Calculated properties

Q: What does GGA-PBE give for hexagonal Ta4Al3C6 (P63/mmc, no. 194)?
A: The density of states within about 0.4 eV of the Fermi energy is 0.191 states/eV per atom.

Task: estimate the GGA-PBE result for ZrTi3Ge4Si4 (C2) (+0.5% uniaxial strain along [001]).
Answer: density of states within about 0.4 eV of the Fermi energy 0.375 states/eV per atom, energy difference ΔE with respect to the unstrained lattice 0.394 meV/atom and uniaxial normal stress (compression negative) 1.407 GPa

Task: estimate the rev-vdW-DF2 result for orthorhombic Ti2VWSi8 (C222, no. 21).
Answer: density of states within about 0.4 eV of the Fermi energy 0.367 states/eV per atom

Task: estimate the DFT-LDA result for cubic PdSe2 (Pa-3, no. 205) (+1.5% equibiaxial strain in (110), other strain components zero).
Answer: density of states within about 0.4 eV of the Fermi energy 0.584 states/eV per atom, energy difference ΔE with respect to the unstrained lattice 4.957 meV/atom and average of the two in-plane principal stresses (tension taken as positive) 3.001 GPa

Q: What does GGA-PBE give for orthorhombic Pd5Mg3 (Pbam, no. 55)?
A: The density of states within about 0.4 eV of the Fermi energy is 0.330 states/eV per atom.

Measurements on unstrained YFe3 (R-3m) find an ordered moment of 1.77 μB (polycrystal, for Fe, 2 K, mean over Fe sites).
Q: What does GGA-PBEsol give for rhombohedral YFe3 (R-3m, no. 166) (+1% isotropic strain within the (0001) plane)?
A: The density of states within about 0.4 eV of the Fermi energy is 1.039 states/eV per atom, the spin polarization around the Fermi energy is -11.07 %, the largest on-site spin moment is 1.977 Bohr magnetons, the energy difference ΔE with respect to the unstrained lattice is 1.995 meV/atom and the average of the two in-plane principal stresses (tension taken as positive) is 2.186 GPa.

Task: estimate the GGA-PBEsol result for CuCo2O2S2 (Imma) (+1% uniaxial strain along [001], other dimensions held) (remark: doubtful).
Answer: density of states within about 0.4 eV of the Fermi energy 0.567 states/eV per atom

Task: estimate the GGA-PBEsol result for rhombohedral NbRu3O8 (R-3, no. 148) (-3.6% axial strain along [1-100] at fixed cross-section).
Answer: density of states within about 0.4 eV of the Fermi energy 0.631 states/eV per atom

Q: What does GGA-PBEsol give for tetragonal Ta5Ge3 (I4/mcm, no. 140) (-1% isotropic strain within the (001) plane)?
A: The density of states within about 0.4 eV of the Fermi energy is 0.374 states/eV per atom.

Task: estimate the GGA-PBE result for tetragonal RuCo4Si10 (I4/mmm, no. 139).
Answer: density of states within about 0.4 eV of the Fermi energy 0.402 states/eV per atom

As measured, LaAu2 (Imma) has a melting point of 1487 K.
Q: What does GGA-PBEsol give for orthorhombic LaAu2 (Imma, no. 74)?
A: The density of states within about 0.4 eV of the Fermi energy is 0.697 states/eV per atom and the melting point is 1268 K.

Task: estimate the PBE+D3(BJ) result for monoclinic TiSeTe (Pm, no. 6).
Answer: density of states within about 0.4 eV of the Fermi energy 0.456 states/eV per atom

Q: What does LAK give for monoclinic Ta5MoC6 (C2/m, no. 12) (under +3.6% shear between [010] and [001])?
A: The density of states within about 0.4 eV of the Fermi energy is 0.320 states/eV per atom.

Task: estimate the SCAN result for trigonal Ti3Ta3Al2C4 (P-3m1, no. 164) (+1.6% isotropic strain within the (11-20) plane).
Answer: density of states within about 0.4 eV of the Fermi energy 0.282 states/eV per atom

Task: estimate the GGA-PBEsol result for trigonal SiNb2N3 (P-3m1, no. 164) (-2.4% isotropic strain within the (0001) plane).
Answer: density of states within about 0.4 eV of the Fermi energy 0.303 states/eV per atom

Q: What does GGA-PBE give for CuRu2P2I2 (F-43m)?
A: The density of states within about 0.4 eV of the Fermi energy is 0.439 states/eV per atom.

Task: estimate the AM05 result for hexagonal ThMn2 (P63/mmc, no. 194) (AFM, alternating (11-20) planes).
Answer: density of states within about 0.4 eV of the Fermi energy 1.542 states/eV per atom, spin polarization around the Fermi energy 1.73 % and largest on-site spin moment 1.874 Bohr magnetons

Q: What does GGA-PBEsol give for hexagonal CaTiCo10 (P6/mmm, no. 191) (-1.5% isotropic strain within the (0001) plane) (remark: doubtful)?
A: The density of states within about 0.4 eV of the Fermi energy is 1.381 states/eV per atom, the spin polarization around the Fermi energy is -62.19 % and the largest on-site spin moment is 1.568 Bohr magnetons.

Task: estimate the GGA-PBE result for TaNbN2 (Imm2) (Imm2 order with 75% unlike pairs).
Answer: density of states within about 0.4 eV of the Fermi energy 0.090 states/eV per atom and total energy minus that of the Imm2 configuration in which 58% of pairs are unlike 0.401 meV/atom

Q: What does revPBE give for Hf3Nb3Al2C4 (P-3m1) (-0.75% uniaxial strain along [0001])?
A: The density of states within about 0.4 eV of the Fermi energy is 0.318 states/eV per atom.

Q: What does MS2 give for tetragonal Re3MoO12 (P4/mmm, no. 123) (remark: doubtful)?
A: The density of states within about 0.4 eV of the Fermi energy is 0.204 states/eV per atom.

Task: estimate the DFT-LDA result for trigonal NbMo2ReS8 (P3m1, no. 156) (-3% isotropic strain within the (0001) plane).
Answer: density of states within about 0.4 eV of the Fermi energy 0.396 states/eV per atom

Q: What does GGA-PBE give for Cr2MoN3 (P-62c) (remark: doubtful)?
A: The density of states within about 0.4 eV of the Fermi energy is 0.613 states/eV per atom, the spin polarization around the Fermi energy is 33.27 % and the largest on-site spin moment is 1.244 Bohr magnetons.

Task: estimate the GGA-PBE result for monoclinic Ga6PNAs3Sb (Cm, no. 8) (+0.5% isotropic strain within the (010) plane).
Answer: density of states within about 0.4 eV of the Fermi energy 0.089 states/eV per atom, energy difference ΔE with respect to the unstrained lattice 0.505 meV/atom and average of the two in-plane principal stresses (tension taken as positive) 0.690 GPa

Q: What does GGA-PBEsol give for Pt2HgS3 (P-3m1) (on the lattice of Pt2HgSe3)?
A: The density of states within about 0.4 eV of the Fermi energy is 0.210 states/eV per atom.

Q: What does rev-vdW-DF2 give for tetragonal Mn2AsCl (P4mm, no. 99) (remark: doubtful)?
A: The density of states within about 0.4 eV of the Fermi energy is 0.371 states/eV per atom.

Q: What does DFT-LDA give for trigonal Bi2Se (P-3m1, no. 164) (+1% equibiaxial strain in (0001), other strain components zero)?
A: The density of states within about 0.4 eV of the Fermi energy is 0.547 states/eV per atom.

Q: What does GGA-PBEsol give for trigonal MgCdSn8Se10 (P3m1, no. 156) (using the MgCdZn8Se10 cell parameters)?
A: The density of states within about 0.4 eV of the Fermi energy is 0.367 states/eV per atom.

As measured, unstrained MnPd (CuAuI type, P4/mmm) has an ordered moment of 4.4 μB (for Mn, 298 K, neutron diffraction).
Task: estimate the LDA (VWN) result for CsCl-type MnPd (+2% uniaxial strain parallel to [001]).
Answer: density of states within about 0.4 eV of the Fermi energy 0.611 states/eV per atom and largest on-site spin moment 3.666 Bohr magnetons

Q: What does GGA-PBEsol give for LiNbSe3 (C2/m)?
A: The density of states within about 0.4 eV of the Fermi energy is 0.285 states/eV per atom.

Task: estimate the LAK result for hexagonal Mg2Ni (P6222).
Answer: density of states within about 0.4 eV of the Fermi energy 0.456 states/eV per atom

Q: What does optB88-vdW give for HfTaVC3 (C2/c)?
A: The density of states within about 0.4 eV of the Fermi energy is 0.429 states/eV per atom.